DFT results

With DFT-r2SCAN, we obtain for YNiSi (space group P63/mmc, no. 194) a total magnetic moment per atom of 0.0 Bohr magnetons per atom.
With r2SCAN+U+rVV10, we obtain for CdMn2Br6 (space group P-31m) a total magnetic moment per atom of 0.0 Bohr magnetons per atom.
With r2SCAN+rVV10, we obtain for NaPaO3 (space group R3c) a static relative permittivity of 17.
With DFT-r2SCAN, we obtain for HoBiTe3 (space group R3c) (remark: 4f levels left out) a computed minimum direct band gap of 1.28 eV.
With DFT-r2SCAN, we obtain for LuBi2ReO8 (space group Cm, no. 8) a volume of 19 A^3/atom.
With a calculation of effective masses (r2SCAN on HSE06's structure, without spin-orbit coupling), we obtain for RbTlH2S2 (space group I4/m) an average hole effective mass (r2SCAN) of 1.65 m_0, a DOS effective mass of electrons mde of 0.36 m_0, a lightest principal electron mass of 0.29 m_0, a heaviest principal electron mass of 0.41 m_0, a splitting between the lowest and next conduction bands at the conduction band minimum of 0.71 eV and a valence-band DOS effective mass of 2.06 m_0.
With phonons alone in r2SCAN, at 300 K, we obtain for Li2LaAl4 (space group R-3m, no. 166) a mean free path of conduction electrons at 300 K with the r2SCAN meta-GGA of 8.1 nm.
With r2SCAN+rVV10, we obtain for TlAg3TiSe4 (space group P-43m, no. 215) a computed band gap of 1.5 eV.
Calculations on ScWC2 (space group R-3m, no. 166) with DFT-r2SCAN yield a spectral width of the hyperbolic region of 0.00 eV, a chroma in the L*a*b* color space of 1, a CIELAB lightness of 71, a color coordinate a* of 0.00, a CIE b* of -1 and a plasma energy (minimum over polarisation directions) of 4.98 eV.
Calculations on PbHfCl6 (space group P-31c, no. 163) with r2SCAN+rVV10 yield a static relative permittivity of 18.
As measured, MgF2 (P42/mnm) has a highest zone-centre phonon of 515 cm⁻¹ (polarized Raman scattering at room temperature). With DFT-HSE06, we obtain for pyrite-type MgF2 (remark: without LO-TO splitting) a highest phonon wavenumber at q = 0 (without LO–TO splitting) of 459 cm^-1.
Experiment gives Cs2S (Pnma) a volume of 39.93 Å³/atom (diffraction). Calculations on Cs2S (space group Fm-3m, no. 225) with DFT-r2SCAN yield a volume of 45 A^3/atom.